Simulation summary

* LuPt2Si in Pnma: r2SCAN meta-GGA volumetric mass density 14.63 g/cm^3, energy above the lowest-energy combination of other phases -21 meV/atom, energy of cohesion 6.33 eV per atom, DOS(E_F) 0.34 per eV per atom
* TlAg₆Te₃ in P6₃: DFT (PBE) magnetic moment per atom 0.00 μB per atom
* PbTh₂O₄F₂ in P3̄m1: r2SCAN meta-GGA E_form -3.62 eV per atom
* BaMg₂(BO₃)₂ in Fddd: r2SCAN meta-GGA calculated energy gap 4.54 eV
* Cd3ZnTe2Se2 in P21: r2SCAN meta-GGA magnetic moment per atom 0.00 μB per atom
* MgIn₂S₄ in P3m1: r2SCAN meta-GGA cell volume per atom 24.3 Å³/atom [experimental value: MgIn2S4 (Fd-3m): volume = 21.80 Å³/atom (diffraction)]
* CaCuN in P4/mmm: r²SCAN+rVV10 B_0 104 GPa
* As₅Te₇I in Cm: r²SCAN+D3 volumetric mass density 5.87 g/cm^3, energy above the lowest-energy combination of other phases 28 meV/atom
* CaFeP₂ in Cccm: r2SCAN meta-GGA max. atomic moment 2.23 μ_B, volume magnetization μ_0M 0.00 T, absolute spin polarisation at the Fermi level 0.0 %, energy of the lowest non-ferromagnetic order relative to the ferromagnetic state -31 meV per magnetic atom
* FeMoO₄ in P1̄: r²SCAN+U cell volume per atom 10.9 Å³/atom
* elpasolite Cs₂NaYBr₆: G0W0@r²SCAN (with r²SCAN's spin-orbit coupling added) calculated minimum direct band gap (G0W0+SOC) 7.05 eV, calculated difference between the direct and fundamental band gaps (G0W0+SOC) 0.00 eV
* Np₂AgAu₃Ge₄ in P4̄m2: r2SCAN meta-GGA max. atomic moment 3.92 μ_B, volume magnetization μ_0M 0.00 T, absolute spin polarisation at the Fermi level 0.0 %, energy of the lowest non-ferromagnetic order relative to the ferromagnetic state -14 meV per magnetic atom
* BaNi₂V₂O₈ in R3̄: r²SCAN+rVV10 E_form -2.42 eV per atom
* Zn₂SiS₄ in I4̄2m: the RPA on formation and cohesion (on PBEsol's orbitals) ΔE_f^RPA -0.90 eV per atom, cohesive energy E_coh from ACFDT-RPA 3.36 eV per atom
* V5S4 in I4/m: DFT (PBE) shear modulus of elasticity 82 GPa, E 205 GPa
* Hf₅CuAu₄ in P4/n: DFT (PBE) magnetic moment per atom 0.00 μB per atom